formula	space group	case	functional	remark	result	measured
orthorhombic BaSi<sub>2</sub>	Pnma	at 4 GPa	DFT (PBEsol)	-	mean atomic volume 25.4 Å³ per atom	BaSi2 (Pnma) at ambient pressure: volume = 29.03 Å³/atom (diffraction)
AgCuS	Cmcm	(001)-plane biaxial strain: -3%	r2SCAN meta-GGA	-	unit-cell edge length a 3.817 Å; b lattice parameter 6.563 Å; lattice parameter c 8.482 Å; D<sub>calc</sub> 6.360 g/cm³; avg. NN distance r<sub>NN</sub> 2.278 Å; shortest S–neighbor distance in the first coordination shell 2.189 Å	AgCuS (Cmcm): a = 4.06, b = 6.66, c = 7.99 Å (diffraction, on the paper's own axes); unstrained AgCuS (stromeyerite, Cmcm): density = 6.194 g/cm³ (X-ray density)
Sb<sub>4</sub>TeSe<sub>3</sub>I<sub>4</sub>	P3m1	-	rVV10	-	C<sub>13</sub> 14.81 GPa; C<sub>33</sub> 31.78 GPa; C<sub>44</sub> 10.84 GPa; ν<sub>VRH</sub> 0.288	-
ordered Hf<sub>3</sub>Zr<sub>0.5</sub>Ti<sub>0.5</sub>P	P4/mmm	-	DFT (PBEsol)	-	formation energy from the elements -0.18 eV atom⁻¹	-
Pt<sub>3</sub>Ni	P4/mmm	-	AM05	-	magnetic moment 0.37 Bohr magnetons per atom	-
Ag<sub>4</sub>SiCO<sub>6</sub>	Pm	-	MACE-MPA-0 (machine-learned potential)	-	formation energy from the elements -1.16 eV atom⁻¹	-
PuSi	Pm-3m	-	DFT (PBEsol)	without LO-TO splitting	ω<sub>max</sub>(Γ) 221 1/cm	-
Cd<sub>2</sub>HgSe<sub>2</sub>Te	Cm	-	Stillinger-Weber (force field)	without LO-TO splitting	ω<sub>max</sub>(Γ) 243 1/cm	-